Computed values

At the mBJ level, Pb substituting for Y in fergusonite YNbO4 in C2/c (1 in 4) shows a theoretical widest band gap in the vicinity of the Fermi level of 2.484 eV and a theoretical HOMO-LUMO energy gap ΔEHL of 0.000 eV. Experiment gives undoped YNbO4 (C2/c) a band gap of 4.1 eV (powder, absorption edge and luminescence excitation). At the HSE06 level, a neutral Hg-on-Zn antisite in CdHg2ZnTe4 in P-4m2 (32-atom cell) shows a theoretical widest band gap in the vicinity of the Fermi level of 0.680 eV and a theoretical HOMO-LUMO energy gap ΔEHL of 0.680 eV. At the LDA level, a Te_Si center (site 1 of 3) in 6H-SiC in No. 186 (1/24 substitution) shows a theoretical widest band gap in the vicinity of the Fermi level of 1.303 eV and a theoretical HOMO-LUMO energy gap ΔEHL of 0.000 eV. Experimentally, undoped SiC (6H, P63mc) has a band gap of 3.03 eV (0 K, indirect). According to HSE12s, ZnTe in No. 181 has a theoretical widest band gap in the vicinity of the Fermi level of 1.459 eV and a theoretical HOMO-LUMO energy gap ΔEHL of 1.459 eV. As measured, ZnTe (cubic, F-43m) has a band gap of 2.26 eV (300 K). At the HSE06 level, As substituting for Ge (next to 1 Ge, 1 Si and 2 Sn) in Sn3Ge3Si4 in Cm (1 in 9) shows a theoretical widest band gap in the vicinity of the Fermi level of 0.605 eV and a theoretical HOMO-LUMO energy gap ΔEHL of 0.000 eV. According to DD-RSH-CAM, pyrochlore Ca2Ta2O7 has a theoretical widest band gap in the vicinity of the Fermi level of 4.889 eV and a theoretical HOMO-LUMO energy gap ΔEHL of 4.889 eV. According to optB86b-vdW, stannite-type Cu2CdSnTe4 has a theoretical widest band gap in the vicinity of the Fermi level of 0.423 eV and a theoretical HOMO-LUMO energy gap ΔEHL of 0.000 eV. At the SCAN level, In substituting for Pt in PtS in P42/mmc (1 in 16) shows a theoretical widest band gap in the vicinity of the Fermi level of 0.291 eV and a theoretical HOMO-LUMO energy gap ΔEHL of 0.000 eV. Experimentally, undoped PtS (P42/mmc) has an optical gap of 0.8 eV (298 K).